Computed values

crystal & space group & case & theory & result & experiment \\
\hline
wurtzite InP & P6$_3$mc & - & DFT-PBE & unit cell dimension a 4.198 Å; c-axis length 6.888 Å; density ρ 4.606 g cm⁻³; average nearest-neighbor distance 2.573 Å; minimum interatomic distance 2.573 Å & InP (F-43m): density 4.79 g/cm³ (300 K); InP (P63mc): a = 4.142, c = 6.801 Å (nanostructure, X-ray diffraction) \\
H$_2$CoO$_2$ & C2/m & Fe$_\text{Co}$ defect, 1 in 10 & rVV10 & unit cell dimension a 5.679 Å; cell length b 3.157 Å; c-axis length 4.575 Å; avg. dopant–NN distance (6 neighbors) 2.133 Å; volumetric strain based on volume per atom 0.252 % & - \\
CuAu-ordered GaAlN$_2$ & - & - & DFT-PBE & unit cell dimension a 3.168 Å; c-axis length 4.463 Å; density ρ 4.625 g cm⁻³; average nearest-neighbor distance 1.923 Å; mean bond length at the N site for 4-fold coordination 1.938 Å & - \\
WMoSe$_2$Te$_2$ & P$\bar{6}$m2 & Bi$_\text{Se}$ defect, 1 in 8 & PBE+D3(BJ) & unit cell dimension a 3.412 Å; c-axis length 13.07 Å; avg. dopant–NN distance (3 neighbors) 2.814 Å; volumetric strain based on volume per atom 1.003 % & - \\
TaMoC2 & P-6m2 & - & DFT-PBE & unit cell dimension a 2.978 Å; c-axis length 5.714 Å & - \\
In$_6$SbAs$_2$P$_3$ & P31m & Sn$_\text{In}$ defect (next to 2 As, 1 P and 1 Sb), 1 in 18 & DFT-r2SCAN & unit cell dimension a 7.468 Å; c-axis length 7.038 Å; avg. dopant–NN distance (4 neighbors) 2.664 Å; volumetric strain based on volume per atom 0.900 % & - \\
PdNiSi & Cm & Ge$_\text{Si}$ defect (next to 4 Ni and 5 Pd), 1 in 9 & DFT-PBEsol & unit cell dimension a 6.368 Å; cell length b 11.34 Å; c-axis length 3.139 Å; avg. dopant–NN distance (9 neighbors) 2.453 Å; volumetric strain based on volume per atom 0.650 % & - \\
SnSiGe2 & P3m1 & As substituting for Ge (next to 1 Ge and 3 Sn), under +2% of biaxial strain in the (0001) plane, 25% As & DFT (LDA) & unit cell dimension a 4.146 Å; c-axis length 6.665 Å; avg. dopant–NN distance (4 neighbors) 2.592 Å; volumetric strain based on volume per atom -0.566 % & - \\
C15 ZrMo$_2$ & - & Ta$_\text{Zr}$ defect, 1 in 8 & DFT-r2SCAN & unit cell dimension a 7.575 Å; avg. dopant–NN distance (16 neighbors) 3.159 Å; volumetric strain based on volume per atom -0.849 % & - \\
NbVN2 & P3m1 & - & DFT-PBE & unit cell dimension a 3.106 Å; c-axis length 5.720 Å; density ρ 5.972 g cm⁻³; average nearest-neighbor distance 1.908 Å; minimum interatomic distance 1.839 Å & - \\
SbTe & P-3m1 & Bi substituting for Sb (site 3 of 3), 16.7% Bi & PBE+D3(BJ) & unit cell dimension a 4.317 Å; avg. dopant–NN distance (3 neighbors) 2.989 Å; volumetric strain based on volume per atom 1.271 % & - \\
HfWN$_2$ & P$\bar{6}$m2 & - & DFT-PBE & unit cell dimension a 2.947 Å; c-axis length 5.898 Å & - \\
HfTiO$_4$ & Pmma & N$_\text{O}$ defect (next to 3 Hf), 12.5% N & DFT-PBE & unit cell dimension a 3.958 Å; cell length b 3.910 Å; c-axis length 10.20 Å; avg. dopant–NN distance (3 neighbors) 2.108 Å; volumetric strain based on volume per atom 1.096 % & - \\
willemite-II Si$_3$N$_4$ & - & - & DFT-PBEsol & unit cell dimension a 6.451 Å & - \\
MgPbSSe & R3m & - & DFT-PBE & unit cell dimension a 4.036 Å; c-axis length 20.30 Å; density ρ 5.961 g cm⁻³; average nearest-neighbor distance 2.796 Å; minimum interatomic distance 2.669 Å & - \\
AgBP$_2$S$_6$ & C2 & - & rVV10 & unit cell dimension a 5.602 Å; cell length b 11.83 Å; c-axis length 6.524 Å; density ρ 2.932 g cm⁻³; average nearest-neighbor distance 2.059 Å; lattice angle β of the conventional cell 102.4 degrees & - \\
Zr$_6$NiTe$_2$ & P$\bar{6}$2m & Hf$_\text{Zr}$ defect (14-fold site), 16.7% Hf & DFT (LDA) & unit cell dimension a 7.573 Å; c-axis length 3.632 Å; volumetric strain based on volume per atom -0.646 % & - \\
Ru$_2$Br$_3$I$_3$ & Amm2 & Te$_\text{I}$ defect (site 2 of 2), 8.33% Te & PBE+D3(BJ) & unit cell dimension a 6.000 Å; cell length b 11.46 Å; c-axis length 6.640 Å; avg. dopant–NN distance (2 neighbors) 2.525 Å; volumetric strain based on volume per atom -0.577 % & - \\
Ti$_3$TaAl$_8$ & Imm2 & - & DFT-PBEsol & unit cell dimension a 3.929 Å; cell length b 3.942 Å; c-axis length 24.19 Å & - \\
HfZrS$_2$Te$_2$ & - & Cl$_\text{S}$ defect (next to 2 Hf and 1 Zr) in a sheet, 1 in 12 & DFT-PBE & unit cell dimension a 3.821 Å; cell length b 6.602 Å; height difference Δz between the highest and lowest atoms 3.294 Å; avg. dopant–NN distance (3 neighbors) 2.743 Å; relative variation of the area per atom 1.098 % & - \\
GaAl4As5 & Imm2 & - & DFT-PBEsol & unit cell dimension a 4.019 Å; cell length b 20.08 Å; c-axis length 5.672 Å; density ρ 4.007 g cm⁻³; average nearest-neighbor distance 2.458 Å; minimum interatomic distance 2.456 Å & - \\
gamma-CuBr & F$\bar{4}$3m & - & DFT-PBEsol & unit cell dimension a 5.611 Å; density ρ 5.392 g cm⁻³; average nearest-neighbor distance 2.430 Å; minimum interatomic distance 2.430 Å & a = 5.69 Å (γ, 298 K), density 5 g/cm³ \\
InAlO$_3$ & R3c & - & DFT-PBEsol & unit cell dimension a 5.146 Å; c-axis length 13.31 Å; density ρ 6.193 g cm⁻³; average nearest-neighbor distance 1.933 Å; mean bond length at the In site for 6-fold coordination 2.195 Å & - \\
Pd$_2$GeSi & Pmn2$_1$ & - & DFT-PBE & unit cell dimension a 3.457 Å; cell length b 5.819 Å; c-axis length 6.287 Å; density ρ 8.232 g cm⁻³; average nearest-neighbor distance 2.497 Å; mean bond length at the Pd site for 6-fold coordination 2.568 Å & - \\